Calculated properties

Formula; Space group; Case; expt.; Theory; Remark; Result
ZrMo2S8; C2/m; -; -; DFT-HSE06; doubtful: it includes the strain energy of another functional's geometry; ΔE_f -0.46 eV/atom
RuF2Cl2; Cmmm; -; -; rVV10+SOC; not the ground state; "maximum local spin moment 1.475 μ_B; largest magnitude of the atomic orbital moment μ_L 0.032 μ_B"
Ba2IrRhBi2F2; P-4m2; -; -; rev-vdW-DF2; -; DOS within ~0.2 eV of E_F 0.582 states/eV per atom
CB4Cl6O; R3m; +3% shear strain between [11-20] and [0001]; -; rVV10; doubtful: the result may have an error that comes from the set-up or the analysis; hole conductivity effective mass (directional harmonic mean) 6.058 m₀
MoNi5; P-62m; at 10 GPa; -; DFT-r2SCAN; -; DOS within ~0.2 eV of E_F 1.055 states/eV per atom
GdY3Cu2O8; Amm2; uniaxially strained by +2% along [010], zero transverse strain; -; DFT-PBEsol; -; magnetization M 0.50 Bohr magnetons per atom
MnRh5Ni2; I4/mmm; -; -; PET-OMat-S (machine-learned potential); -; B_0 123 GPa
NbRu5Al4; P4/mmm; under 5 GPa pressure; -; M06-SX; -; DOS within ~0.2 eV of E_F 0.228 states/eV per atom
PtMoSe4; C2/m; -; -; rev-vdW-DF2; without LO-TO splitting; maximum zone-center phonon frequency (no LO-TO splitting) 236 1/cm
MgCdSi2As4; Aem2; -; -; DFT-r2SCAN; -; configurational energy (I-4 ordering taken as zero) 50.74 meV/atom
1T''-niobium(IV) telluride; -; -; -; r2SCAN+D3(BJ); -; ΔE_f -0.54 eV/atom
K2CaBr4; I4/mmm; -; -; rMS-RPBEl; -; ΔE_f -1.90 eV/atom
Ti3MoCoAl5; P4mm; -; -; DFT-r2SCAN; -; DOS within ~0.2 eV of E_F 0.660 states/eV per atom
RuGe; P6/mmm; using the FeGe cell parameters; unstrained RuGe (B20 cubic, P213): band gap 0.15 eV (ceramic, electrical resistivity); AM05; -; calculated band gap E_g 0.00 eV
B5AlP5As; P3m1; [11-20] axis strained uniaxially by +1.5%; -; vdW-DF-cx; -; DOS within ~0.4 eV of E_F 0.082 states/eV per atom
Np2Pt2In; P4/mbm; -; -; DFT-PBEsol; not the ground state; magnetization M 1.47 Bohr magnetons per atom
silver tetrathioarsenate; Pmn21; -; -; DFT-HSE06; -; calculated band gap E_g 1.72 eV
CdAu5P; P4/mmm; -; -; DFT-r2SCAN; -; ΔE_f 0.03 eV/atom
CdSn3O4; I4mm; under 4 GPa pressure; -; MACE-MPA-0+D3(BJ) (machine-learned potential); -; volume 15.8 Å3/atom
Ta2WMoN4; P3m1; -; -; r2SCAN-L; -; volume 10.6 Å3/atom
Ag5Al4; P63/mcm; -; -; EAM (force field); without LO-TO splitting; maximum zone-center phonon frequency (no LO-TO splitting) 263 1/cm
Ga2O6BrCl; R3m; -; -; DFT-r2SCAN; -; B_0 18 GPa
NICl6; P-421m; -; -; SevenNet-l3i5+D3(BJ) (machine-learned potential); -; minimum optical phonon frequency ω_min at the Γ point (imaginary modes negative) -66.98 1/cm
Rb3ScF6; Fm-3m; -; -; DFT (LDA); -; ΔE_f -3.45 eV/atom